Computed values

- orthorhombic CuAl$_{5}$ (No. 59): LAK theoretical bandgap energy 0.00 eV
- rhombohedral B$_{2}$NP (No. 160): GFN1-xTB (tight binding) harmonic mean of the directional hole effective masses 0.321 m_0, Voigt–Reuss–Hill shear modulus 170.8 GPa, isotropic Young's modulus in the Voigt–Reuss–Hill (VRH) scheme 404.6 GPa, stiffness matrix element C11 412.4 GPa, stiffness matrix element C12 83.84 GPa
- trigonal rhodium aluminide (RhAl) (No. 156): PBE mean density of states in a window of roughly ±0.2 eV centred on E$_{F}$ 0.717 states/eV per atom, ⟨v$_{F}$⟩ 4.634 10⁵ m/s, Voigt–Reuss–Hill shear modulus 58.05 GPa, isotropic Young's modulus in the Voigt–Reuss–Hill (VRH) scheme 153.5 GPa, stiffness matrix element C11 239.8 GPa, stiffness matrix element C12 89.50 GPa
- CdZn4O5 (R3m): MACE-MPA-0 (machine-learned potential) Voigt–Reuss–Hill shear modulus 33.69 GPa, isotropic Young's modulus in the Voigt–Reuss–Hill (VRH) scheme 92.11 GPa, stiffness matrix element C11 171.2 GPa, stiffness matrix element C12 86.02 GPa, stiffness matrix element C13 80.57 GPa, stiffness matrix element C33 204.8 GPa
- AlSn (P-6m2): PBE mean density of states in a window of roughly ±0.2 eV centred on E$_{F}$ 0.411 states/eV per atom
- Ga4Sb3Bi (P-43m): HSE06 theoretical bandgap energy 0.00 eV
- trigonal NbSiC$_{2}$ (No. 156): SevenNet-0 (machine-learned potential) average volume per atom 12.3 Å³/atom
- monoclinic Hg$_{4}$Zn$_{2}$Se$_{3}$Te$_{3}$ (No. 6): PBE average volume per atom 31.5 Å³/atom
- wurtzite cadmium oxide, under biaxial strain of +1% in the (0001) plane: PBEsol average volume per atom 16.3 Å³/atom; vs lab value: unstrained CdO (Fm-3m): volume 12.95 Å³/atom (diffraction)
- LuYCo8C8 (P-4m2): PBE maximum site-projected spin moment 0.000 μ_B
- B20 NiSi (P213), -1.6% biaxial strain in the (001) plane: PBE theoretical density 6.302 g/cc, nearest-neighbor distance averaged over all atoms 2.361 Å, min. Ni–1NN distance 2.361 Å, maximum first-shell bond length around nickel 2.472 Å, out-of-plane strain normal to (001) 2.398 %; vs lab value: unstrained NiSi (Pnma): density 5.93 g/cm³
- Li3Ga (Fm-3m), on the lattice of Li3Ag: LDA mean density of states in a window of roughly ±0.2 eV centred on E$_{F}$ 0.385 states/eV per atom, ⟨v$_{F}$⟩ 8.214 10⁵ m/s, Voigt–Reuss–Hill shear modulus 18.50 GPa, isotropic Young's modulus in the Voigt–Reuss–Hill (VRH) scheme 45.42 GPa, stiffness matrix element C11 37.55 GPa, stiffness matrix element C12 22.92 GPa